{"formula": "InF3", "sg": "R-3c", "xc": "HSE06+D3", "computed VBM–CBM gap [eV]": 6.49, "measured": "band gap = 8.2 eV"}
{"formula": "CuNd2BaO5", "sg": "P4/mbm", "xc": "DFT (PBE)", "remark": "4f levels left out", "computed VBM–CBM gap [eV]": 0.95}
{"formula": "monoclinic GaTlSe2", "xc": "optB88-vdW", "formation energy from the elements [eV atom⁻¹]": -0.57}
{"formula": "rock-salt LiCl", "xc": "DFT (PBE)", "K0 [GPa]": 32, "measured": "bulk modulus = 29.8 GPa (rocksalt, 293 K)"}
{"formula": "Lu5Ge3", "sg": "P6_3/mcm", "xc": "r²SCANh", "mean atomic volume [Å³/atom]": 22.9}
{"formula": "Ho2Ba3P4S16", "sg": "Pbcn", "xc": "DFT (PBEsol)", "mean atomic volume [Å³/atom]": 24.0, "measured": "volume = 24.58 Å³/atom (293 K, diffraction)"}
{"formula": "orthorhombic FeLaO3", "sg": "Pnma", "xc": "LAK", "spin moment per Fe atom [Bohr magnetons]": 3.90, "measured": "ordered moment = 4.6 μB (orthorhombic perovskite, for Fe)"}
{"formula": "1T-ZrS2", "xc": "revPBE", "remark": "it relaxed far from the starting structure; the highest of several in any direction", "ωLO(q → 0) [cm-1]": 329}
{"formula": "MgO", "xc": "HSE06+D3", "isotropic shear modulus [GPa]": 147, "E_iso [GPa]": 348, "orientation-averaged Poisson's ratio": 0.179, "single-crystal elastic constant C11 [GPa]": 352, "single-crystal elastic constant C12 [GPa]": 94.9, "single-crystal elastic constant C13 [GPa]": 94.9, "measured": "shear modulus = 132 GPa (ceramic, 298 K, extrapolated to zero porosity), Young's modulus = 310 GPa (ceramic, 298 K), Poisson's ratio = 0.18 (rock salt, 293 K), C11 = 299 GPa (rock salt, single crystal, 300 K, rectangular parallelepiped resonance), C12 = 95.3 GPa (periclase, single crystal, 298 K)"}
{"formula": "D022 Ni3V", "xc": "revPBE", "spin moment per V atom [Bohr magnetons]": 0.00, "spin moment per Ni atom [Bohr magnetons]": 0.00}
{"formula": "CsCl-type RuSc", "xc": "PET-OMATPES (a learned potential that was trained on r²SCAN), at its own relaxed structure and not DFT's", "formation energy from the elements [eV atom⁻¹]": -0.56, "measured": "formation enthalpy = -89 kJ/mol, or -0.461 eV per atom (give or take 0.023, by direct synthesis calorimetry)"}
{"formula": "rock-salt CaS", "sg": "Fm-3m", "xc": "MS2", "unit-cell edge length a [angstrom]": 5.688, "measured": "a = 5.68 Å (NaCl type, 298 K)"}
{"formula": "scheelite-type WPbO4", "xc": "DFT (PBE)", "unit-cell edge length a [angstrom]": 5.541, "lattice parameter c [angstrom]": 12.270, "measured": "a = 5.45, c = 12.03 Å (H0_4)"}
{"formula": "pyrite CoS2", "xc": "B3LYP", "net magnetic moment μ [μB/atom]": 0.33, "measured": "saturation moment per atom = 0.31 μB"}
{"formula": "scheelite-type WBaO4", "xc": "r²SCAN+rVV10", "atomization energy per atom [eV atom⁻¹]": 6.57}
{"formula": "Ga2SrS4", "sg": "Fddd", "xc": "HSEsol", "computed minimum direct band gap [eV]": 3.90}
{"formula": "NaAsSe2", "sg": "Pbca", "xc": "DFT (PBEsol)", "unit-cell edge length a [angstrom]": 5.742, "b-axis length [angstrom]": 24.208, "lattice parameter c [angstrom]": 11.761, "measured": "a = 5.83, b = 24.27, c = 11.82 Å (diffraction, on the paper's own axes)"}
{"formula": "orthorhombic SiSe2", "sg": "Ibam", "xc": "AM05", "remark": "it relaxed far from the starting structure", "mean atomic volume [Å³/atom]": 111.7, "measured": "volume = 28.28 Å³/atom (diffraction)"}
{"formula": "chalcostibite CuSbS2", "sg": "Pnma", "xc": "optB88-vdW", "mean atomic volume [Å³/atom]": 21.4, "measured": "volume = 20.69 Å³/atom (diffraction)"}
{"formula": "B2 CoAl", "sg": "Pm-3m", "xc": "r2SCAN meta-GGA", "mean atomic volume [Å³/atom]": 11.4}
{"formula": "perovskite ZnKF3", "xc": "rev-vdW-DF2", "single-crystal elastic constant C33 [GPa]": 131, "single-crystal elastic constant C44 [GPa]": 33.7, "single-crystal elastic constant C66 [GPa]": 33.7, "measured": "C44 = 38.1 GPa"}
{"formula": "CsSbS2", "sg": "P2_1/c", "case": "r2SCAN+rVV10 optimized structure", "xc": "an optimally tuned hybrid with spin-orbit coupling", "computed minimum direct band gap [eV]": 3.21}
{"formula": "smithsonite (ZnCO3)", "xc": "PBE0", "computed VBM–CBM gap [eV]": 6.57}
{"formula": "TlPbI3", "sg": "Cmcm", "xc": "SCAN", "mean atomic volume [Å³/atom]": 41.5, "measured": "volume = 40.81 Å³/atom (diffraction)"}
{"formula": "titanite-type CaSi2O5", "xc": "r²SCAN+D3", "computed minimum direct band gap [eV]": 6.15}
{"formula": "layered perovskite Ti2La2O7", "sg": "P2_1", "xc": "r²SCAN+rVV10", "formation energy from the elements [eV atom⁻¹]": -3.70}
{"formula": "TiCoSn", "sg": "F-43m", "xc": "RPBE", "formation energy from the elements [eV atom⁻¹]": -0.28}
{"formula": "zinc-blende InSb", "sg": "F-43m", "case": "on the r2SCAN+rVV10 structure", "xc": "G0W0 from r²SCAN", "computed VBM–CBM gap [eV]": 0.32, "measured": "band gap = 0.17 eV (sphalerite, 300 K, direct)"}
{"formula": "NiCO3", "sg": "R-3c", "xc": "BEEF-vdW, with its ensemble's spread", "formation energy from the elements [eV atom⁻¹]": -1.12, "measured": "formation enthalpy = -664 kJ/mol (298 K)"}
{"formula": "tetragonal LaOCl", "xc": "BEEF-vdW", "formation energy from the elements [eV atom⁻¹]": -3.27, "measured": "formation enthalpy = -243.8 kcal/mol (298 K)"}
{"formula": "hardystonite (ZnCa2Si2O7)", "xc": "HSE06+D3", "computed VBM–CBM gap [eV]": 6.02}
{"formula": "rock-salt BaS", "sg": "Fm-3m", "case": "on the r2SCAN+rVV10 structure", "xc": "evGW0", "computed minimum direct band gap [eV]": 4.23, "measured": "smallest direct gap = 3.94 eV (NaCl type, single crystal, 2 K, direct gap at X point)"}